DFT results

According to r2SCAN+rVV10, K3NaAu2P2 (space group Pm) has a theoretical band-gap energy of 1.0 eV. According to r²SCAN, Bi2O2BrCl3 (space group Cm) has a theoretical band-gap energy of 2.2 eV. According to HSE, NaCl-type cesium fluoride has a theoretical band-gap energy of 7.3 eV. Experimentally, CsF (Fm-3m) has a band gap of 9.9 eV (rocksalt). At the r2SCAN+rVV10 level, trigonal SnSbBr (space group P3m1, No. 156) shows a theoretical band-gap energy of 1.2 eV. At the r2SCAN+rVV10 level, tetragonal RbInBr2 (space group P4/nmm, No. 129) shows a theoretical band-gap energy of 2.2 eV. According to HSE, rhombohedral hafnium disulphide (space group R-3m, No. 166) has a theoretical band-gap energy of 1.8 eV. As measured, HfS2 (P-3m1) has a band gap of 1.7 eV. According to r²SCAN, GaSb(PO4)2 (space group P1) has a theoretical band-gap energy of 4.4 eV. According to r2SCAN+rVV10, tetragonal SrZn2Al2 (space group I4/mmm, No. 139) has a theoretical band-gap energy of 0.0 eV.